DFT results

At the GW (G₀W₀@PBE) level, BeO (Fm-3m) shows a calculated energy gap of 10.85 eV. Measurements on BeO (wurtzite, P63mc) find a band gap of 10.6 eV.